Simulation summary

Task: estimate the rev-vdW-DF2 result for the vanadium rhenium sulfide VReS4 in P-6m2, hexagonal (at 2 GPa).
Answer: volume per atom 16.2 Å^3/atom

Q: What does DFT-PBEsol give for BrI2KSn in Amm2, orthorhombic (at 6 GPa)?
A: The volume per atom is 35.4 Å^3/atom.

Task: estimate the r²SCAN+rVV10 result for the barium strontium zirconium oxide BaSrZr2O6 in Imm2, orthorhombic (at 8 GPa).
Answer: volume per atom 13.7 Å^3/atom

Task: estimate the DFT-PBE result for the gallium aluminum phosphide GaAlP2 in Pmc21, orthorhombic (+2.4% uniaxial strain along [001]).
Answer: volume per atom 21.2 Å^3/atom

Task: estimate the DFT-r2SCAN result for Cl2P2PtZr in P2/m, monoclinic.
Answer: volume per atom 20.8 Å^3/atom

Q: What does DFT-PBEsol give for the titanium molybdenum silicide TiMo2Si6 in C222, orthorhombic?
A: The volume per atom is 13.4 Å^3/atom.

Q: What does rVV10 give for Ge2O5SnZn in P3m1, trigonal?
A: The volume per atom is 15.1 Å^3/atom.

Q: What does DFT-PBE give for the manganese nickel germanide MnNi6Ge6 in P6/mmm, hexagonal?
A: The volume per atom is 13.3 Å^3/atom.

Q: What does DFT-PBE give for the niobium tungsten oxide NbWO5 in I4mm, tetragonal (at 3 GPa)?
A: The volume per atom is 18.2 Å^3/atom.

Task: estimate the DFT-r2SCAN result for the palladium silicide Pd2Si in Pnnm, orthorhombic (at 5 GPa).
Answer: volume per atom 14.5 Å^3/atom
In experiments on Pd2Si (P-62m) at ambient pressure, the volume is 13.94 Å³/atom (diffraction).

Q: What does PET-MAD-S 1.6 (machine-learned potential) give for GeBiSbSe4 in I-4m2?
A: The volume per atom is 27.2 Å^3/atom.

Q: What does PET-OMAD-S (machine-learned potential) give for As2LiNaSe4 in Cm, monoclinic (+1% uniaxial strain along [010])?
A: The volume per atom is 22.5 Å^3/atom.

Task: estimate the PBE+D3(BJ) result for WSSe in P-6m2.
Answer: volume per atom 18.5 Å^3/atom

Task: estimate the PBE+D3(BJ) result for ClCuGaP in Pmm2, orthorhombic.
Answer: volume per atom 20.5 Å^3/atom

Task: estimate the DFT-PBEsol result for Ni8GeSi7 in Cm (+1.6% biaxial strain in the (001) plane).
Answer: volume per atom 12.1 Å^3/atom

Task: estimate the rVV10 result for Mo2SeTe3 in P3m1, trigonal (-1% uniaxial strain along [0001]).
Answer: volume per atom 25.0 Å^3/atom

Q: What does PET-OMAD-S (machine-learned potential) give for the potassium gold bismuth iodide K2AuBiI6 in Fm-3m, cubic?
A: The volume per atom is 41.3 Å^3/atom.

Task: estimate the DFT-PBEsol result for the sodium barium indium phosphide NaBaInP2 in P-4m2, tetragonal.
Answer: volume per atom 33.3 Å^3/atom

Task: estimate the PW91 result for the sodium gold indium phosphide Na2AuInP2 in P-4m2, tetragonal.
Answer: volume per atom 21.7 Å^3/atom

Q: What does PET-MAD-S 1.6 (machine-learned potential) give for BiMg2Rb2Sb in P4mm, tetragonal (-1% uniaxial strain along [001])?
A: The volume per atom is 34.5 Å^3/atom.

Task: estimate the DFT-PBE result for Pb2ZrHfO6 in Fm-3m.
Answer: volume per atom 14.5 Å^3/atom

Q: What does r²SCAN+D4 give for rock-salt FLi (+0.8% uniaxial strain along [001])?
A: The volume per atom is 7.9 Å^3/atom.
Experimentally, unstrained FLi (Fm-3m) has a volume of 8.17 Å³/atom (diffraction).

Q: What does DFT-r2SCAN give for the indium aluminum oxide InAlO3 in Imma, orthorhombic?
A: The volume per atom is 9.9 Å^3/atom.

Task: estimate the DFT-PBEsol result for Ge11Si in Cm, monoclinic (+1% biaxial strain in the (010) plane).
Answer: volume per atom 23.1 Å^3/atom

Q: What does DFT-r2SCAN give for the titanium tungsten nitride TiWN2 in R-3m, rhombohedral?
A: The volume per atom is 9.8 Å^3/atom.

Q: What does DFT-PBE give for Ag in Fm-3m?
A: The volume per atom is 17.8 Å^3/atom.
When it is measured, the volume is 17.05 Å³/atom (293 K, diffraction).

Q: What does DFT (LDA) give for fluorite CdF2 (at 3 GPa)?
A: The volume per atom is 12.1 Å^3/atom.
Experiment gives CdF2 (Fm-3m) at ambient pressure a volume of 13.03 Å³/atom (diffraction).

Task: estimate the DFT-PBE result for the hafnium zirconium titanium nitride HfZr2TiN4 in C2, monoclinic.
Answer: volume per atom 11.4 Å^3/atom

Task: estimate the DFT-PBEsol result for trigonal FOY.
Answer: volume per atom 12.8 Å^3/atom
Experiment gives it a volume of 13.10 Å³/atom (diffraction).

Task: estimate the DFT-PBE result for GeSi3 in P3m1, trigonal (+1.5% biaxial strain in the (0001) plane).
Answer: volume per atom 21.8 Å^3/atom

Q: What does SevenNet-l3i5+D3(BJ) (machine-learned potential) give for the potassium niobium chloride KNbCl6 in F-43m, cubic (+0.8% biaxial strain in the (001) plane)?
A: The volume per atom is 30.0 Å^3/atom.

Task: estimate the GFN1-xTB (tight binding) result for Pt in Fm-3m, cubic (at 1.5 GPa).
Answer: volume per atom 17.2 Å^3/atom
As measured, Pt (Fm-3m) at ambient pressure has a volume of 15.08 Å³/atom (diffraction).